Calculated properties

Task: estimate the BEEF-vdW result for CsSCN (No. 62).
Answer: lattice constant a 8.311 Å, b 6.574 Å and unit-cell parameter c 8.621 Å
In the lab, it shows a = 7.978, b = 6.332, c = 8.332 Å (diffraction, on the paper's own axes).

Task: estimate the r²SCAN0 result for orthorhombic BaBr$_2$.
Answer: V/N 34.4 A^3/atom
Experiment gives it a volume of 33.90 Å³/atom (diffraction).